First-principles data

compound	symmetry	system	theory	result	expt.
Li8Ag	I4/mmm, tetragonal	-	GGA-PBEsol	mean atomic volume 18.1 A^3/atom	-
SrSc4Ga5	P4/mmm	-	PET-OMAD-S (machine-learned potential)	mean atomic volume 19.7 A^3/atom	-
AuCl3	P21/c	-	rev-vdW-DF2	E_form -0.39 eV per atom	formation enthalpy = -28.3 kcal/mol, or -0.307 eV/atom (298 K)
NbW2Te6	Cm	-	r2SCAN+rVV10	mean Te-site bond distance (CN = 3) 2.746 Å	-
Ba2ScNbO6	Amm2, orthorhombic	-4.5% equibiaxial strain in (010), other strain components zero	WC	harmonic average of the effective mass of holes over crystal directions 0.774 mₑ	-
Zn2OCl2	Fddd, orthorhombic	-	DFT-LDA	harmonic average of the effective mass of holes over crystal directions 1.508 mₑ	-
PbN3Br	P21/m, monoclinic	using the PbN3Cl cell parameters	G0W0+BSE	lowest direct exciton binding energy 0.615 eV; lowest bright exciton energy 3.878 eV; lowest photon energy hν with α ≥ 10 μm⁻¹ 3.728 eV; reflectivity at 589 nm 18.38 %; index of refraction at 589 nm 2.501	-
neptunium(III) bromide	P63/m, hexagonal	-	r2SCAN-L	magnetic moment 1.00 μB/atom	-
SiH4	I-43m	-	HSE06+D3	calculated band gap 8.26 eV	-
Ta4AlW5	P4/mmm, tetragonal	+2.4% equibiaxial strain in (100), other strain components zero	EAM (force field)	strain-induced change in total energy 20.14 meV per atom; ⟨σ_∥⟩ (tension positive) 5.705 GPa	-
scandium digermanide	Cmcm, orthorhombic	(001) plane strained biaxially by -0.8%	HSE	calculated band gap 0.00 eV	unstrained ScGe2 (Cmcm): band gap = 0 eV (a metal, no gap)
Zr3Ti2Si3	Cmcm, orthorhombic	-	r²SCAN	crystal density 5.253 g/cm³; average distance from each atom to its closest neighbor 2.602 Å; lattice constant a 3.793 Å; unit-cell parameter b 11.30 Å; unit-cell edge length c 13.39 Å; mean Ti-site bond distance (CN = 4) 2.545 Å	-